Calculated properties

crystal, symmetry, case, method, result, measured
Hf₂TiS₃Se₃, Cm, ε_biax = +0.75% in the (001) plane, r2SCAN+D3(BJ), lattice constant a 18.95 Å; lattice constant b 3.647 Å; lattice constant c 5.971 Å; density 5.939 g/cm³; mean distance to the nearest neighbour 2.528 Å; shortest distance from Hf to its first shell of neighbours 2.529 Å, -
HfZr₂Ni₃, Amm2, -, BLYP, density of states within about 0.4 eV of the Fermi level 0.806 states/eV per atom, -
Pt₃Fe, P4/mmm, ε_biax = +2.4% in the (001) plane, LDA (VWN), net moment 0.00 μB/atom, "unstrained Fe0.25Pt0.75 (alloy, Fm-3m): saturation moment per atom = 0.94 μB (4.2 K, magnetization)"
vanadium dioxide(R), -, ε_biax = +2.4% in the (110) plane, SCAN, net moment 0.33 μB/atom, -
MnNi₃, P4/mmm, uniaxial [001] strain of -1.6%, PET-OMat-S (machine-learned potential), "energy relative to the unstrained cell 1.288 meV/atom; uniaxial stress, positive in tension -2.345 GPa", -
ordered In₀.₅Sc₀.₁₂₅Al₀.₃₇₅N, Cm, -, DFT (LDA), mean electron mass 0.17 m_e, -
ordered Ga₀.₅Al₀.₅N, Cm, -, HSE06@PBE, computed smallest direct gap 4.037 eV, -
Ga3PAs2, P3m1, -, DFT-PBE, computed band gap 0.50 eV, -
ordered Hf₀.₂₅Zr₀.₂₅Ti₀.₅O₂, P2, -, PET-OMat-S (machine-learned potential), volume 11.6 Å³/atom, -
ordered Si₀.₅Ge₀.₅, Imm2, ε_biax = -1.5% in the (100) plane, GFN1-xTB (tight binding), "energy relative to the unstrained cell 4.858 meV/atom; mean in-plane stress, positive in tension -2.249 GPa", -
TiMnO₄, Cmmm, -, rVV10, largest spin moment on one atom 2.647 μB, -
GaAl₂B₃N₆, Amm2, P = 2 GPa, PBE+D3(BJ), lattice constant a 5.963 Å; lattice constant b 2.890 Å; lattice constant c 15.00 Å; density 3.085 g/cm³; mean distance to the nearest neighbour 1.663 Å; shortest distance from B to its first shell of neighbours 1.664 Å, -
Fe3Co2Pt, Imma, +1% biaxial strain in the (001) plane, DFT-PBE, lattice constant a 3.949 Å; lattice constant b 6.524 Å; lattice constant c 11.64 Å; density 10.64 g/cm³; mean distance to the nearest neighbour 2.480 Å; shortest distance from Co to its first shell of neighbours 2.455 Å, -
L10 NiZn, -, ε_biax = +2% in the (001) plane, PET-MAD-S 1.6 (machine-learned potential), lowest optical phonon at the zone centre (negative if imaginary) 234.2 cm⁻¹, -
HfNbCN, P3m1, -, DFT-PBE, volume 11.6 Å³/atom, -
SrSnTi2O6, I-42m, -, MACE-MPA-0 (machine-learned potential), lowest optical phonon at the zone centre (negative if imaginary) -155.2 cm⁻¹, -